Task: estimate the DFT (r2SCAN) result for trigonal LaLuSc₂O₆ [P3̄m1, No. 164] (+1% biaxial strain in the (0001) plane).
Answer: cell volume per atom 14.3 Å³ per atom

Q: What does GFN1-xTB (tight binding) give for tetragonal RuCo₂NiSi₈ [P4/mmm, No. 123] (at 6 GPa)?
A: The cell volume per atom is 14.1 Å³ per atom.

Q: What does DFT (PBE) give for monoclinic MoNi₃Ge₂Si₂ [Pm, No. 6]?
A: The cell volume per atom is 13.8 Å³ per atom.

Q: What does MACE-MPA-0 (machine-learned potential) give for rhombohedral Mg₂PBr [R3̄m, No. 166]?
A: The cell volume per atom is 22.0 Å³ per atom.

Q: What does PET-MAD-S 1.6+D3(BJ) (machine-learned potential) give for tetragonal SrPbTi₂O₆ [I4mm, No. 107] (remark: doubtful: it relaxed to a cell whose proportions differ from the given one's by over 8%)?
A: The cell volume per atom is 12.1 Å³ per atom.

Q: What does DFT (r2SCAN) give for monoclinic Co₃Ni₂Si₁₀ [C2/m, No. 12]?
A: The cell volume per atom is 12.6 Å³ per atom.

Q: What does PET-OMat-S (machine-learned potential) give for L12 Ni₃Mn?
A: The cell volume per atom is 11.2 Å³ per atom.
Measurements on it find a volume of 11.60 Å³/atom (diffraction).

Task: estimate the DFT (PBEsol) result for monoclinic Si₅C₇ [Cm, No. 8] (+1% biaxial strain in the (010) plane).
Answer: cell volume per atom 10.6 Å³ per atom

Q: What does PBE+D3(BJ) give for trigonal Tl₄Ga₄S₃Se₅ [P3m1, No. 156] (+1% biaxial strain in the (0001) plane)?
A: The cell volume per atom is 26.6 Å³ per atom.

Q: What does revPBE give for rhombohedral InAlN₂ [R3m, No. 160]?
A: The cell volume per atom is 13.5 Å³ per atom.

Task: estimate the DFT (PBEsol) result for tetragonal La₂O₂Te [I4/mmm, No. 139].
Answer: cell volume per atom 21.6 Å³ per atom
Experiment gives it a volume of 22.13 Å³/atom (diffraction).

Q: What does GFN1-xTB (tight binding) give for trigonal InGaN₂ [P3m1, No. 156] (+2.4% uniaxial strain along [1-100])?
A: The cell volume per atom is 15.1 Å³ per atom.

Q: What does CHGNet 0.3.0 (machine-learned potential) give for β-NaS [P6₃/mmc, No. 194]?
A: The cell volume per atom is 23.1 Å³ per atom.
When NaS (R-3m) is measured, the volume is 26.23 Å³/atom (diffraction).

Q: What does rev-vdW-DF2 give for ScBN2 [Cm]?
A: The cell volume per atom is 9.6 Å³ per atom.

Task: estimate the DFT-LDA result for trigonal MgZnO₂ [P3m1, No. 156].
Answer: cell volume per atom 11.5 Å³ per atom

Task: estimate the MACE-MPA-0 (machine-learned potential) result for orthorhombic tridymite (SiO₂) [C222₁, No. 20] (-0.75% biaxial strain in the (001) plane).
Answer: cell volume per atom 15.6 Å³ per atom
As measured, unstrained SiO2 (C2221) has a volume of 15.08 Å³/atom (diffraction).

Q: What does MACE-MPA-0 (machine-learned potential) give for hexagonal YGa₂ [P6/mmm, No. 191] (-3% uniaxial strain along [0001])?
A: The cell volume per atom is 20.8 Å³ per atom.
Measurements on unstrained YGa2 (P6/mmm) find a volume of 21.05 Å³/atom (diffraction).

Task: estimate the revTPSS result for monoclinic Y₂Ga₃AlN₆ [Cm, No. 8].
Answer: cell volume per atom 13.0 Å³ per atom

Q: What does DFT (PBE) give for Na4LiBr5 [I4/mmm]?
A: The cell volume per atom is 26.3 Å³ per atom.

Task: estimate the EAM (force field) result for tetragonal ZrTa₂ [I4/mmm, No. 139].
Answer: cell volume per atom 19.4 Å³ per atom

Task: estimate the DFT (PBE) result for orthorhombic GeSc₂SeTe₃ [Imm2, No. 44] (+4.5% biaxial strain in the (100) plane).
Answer: cell volume per atom 30.4 Å³ per atom

Q: What does DFT (PBE) give for hexagonal TiSiC₂ [P6₃mc, No. 186] (-3% biaxial strain in the (0001) plane)?
A: The cell volume per atom is 11.4 Å³ per atom.

Q: What does SevenNet-0 (machine-learned potential) give for fcc Ca [Fm-3m] (-2% uniaxial strain along [001])?
A: The cell volume per atom is 42.0 Å³ per atom.
Experimentally, unstrained Ca (Fm-3m) has a volume of 43.93 Å³/atom (298 K, diffraction).

Task: estimate the MS2 result for rhombohedral HgIn [R3̄m, No. 166].
Answer: cell volume per atom 24.1 Å³ per atom
As measured, it has a volume of 24.34 Å³/atom (diffraction).